Compound  Symmetry  Case  Method  Remark  Formation energy [eV atom⁻¹]  observed
CaCu2Al  R-3m  -  HSE06  -  -0.26  -
Ru4Au5  I4/mmm  -  HSE06  -  0.39  -
CdSn2S3  I4/mmm  -  r2SCAN  -  -0.49  -
Nb2Se  C2/m  -  OFR2  doubtful: it includes the strain energy of another functional's geometry  -0.59  -
Ag2C2N2SeS  Pm  -  PBEsol  -  0.33  -
Au5Zn  P-62m  -  r2SCAN+D4  doubtful: it includes the strain energy of another functional's geometry  -0.08  -
Hf5TaSiC3  P3m1  -  revTPSS  -  -0.61  -
Mg4ZnTe5  R-3m  -  PET-OMat-S (machine-learned potential)  -  -0.67  -
GaB2As2Sb  Imm2  -  r2SCAN+rVV10  -  0.09  -
HfPd9Sn2  P4/mmm  -  LDA  -  -0.69  -
MnGeSe4  P2/m  FM spin arrangement  r2SCAN+rVV10  doubtful: it includes the strain energy of another functional's geometry  -0.42  -
Nb6NiAu  Pm-3  -  HSE06  -  -0.05  -
UFe4C4  I4/m  -  BEEF-vdW  doubtful: it includes the strain energy of another functional's geometry  0.02  -
ZrSnPtS6  P-31c  -  rev-vdW-DF2  -  -0.82  -
Ca2GaNbO6  I4/m  -  MACE-MPA-0 (machine-learned potential)  -  -2.78  -
NbW2Te6  Cm  -  BEEF-vdW  doubtful: it includes the strain energy of another functional's geometry  -0.13  -
Zr4As3O  Cmmm  -  SevenNet-l3i5 (machine-learned potential)  -  -1.32  -
EuMg5  P6/mmm  -  HSE06  -  -0.06  -
PbFBr  Cmcm  starting from the Cmcm structure  RPA@r2SCAN  -  -1.75  -
D022 zirconium trialuminide  -  -  HSE06  -  -0.53  ZrAl3 (D023 tetragonal (tI16), I4/mmm): formation enthalpy -206.4 kJ/mol (298 K, solution calorimetry in liquid Al)
Mo3VTe8  Imm2  -  PET-OMAD-S (machine-learned potential)  doubtful: it includes the strain energy of another functional's geometry  -0.27  -
HfZr2VS8  C222  -  PBEsol  -  -1.23  -
AgPd2Zn  P4/mmm  started as P4/mmm  PET-MAD-S 1.6 (machine-learned potential)  -  -0.38  -
Cu2SiTe3  Cc  -  BEEF-vdW  doubtful: it includes the strain energy of another functional's geometry  -0.05  -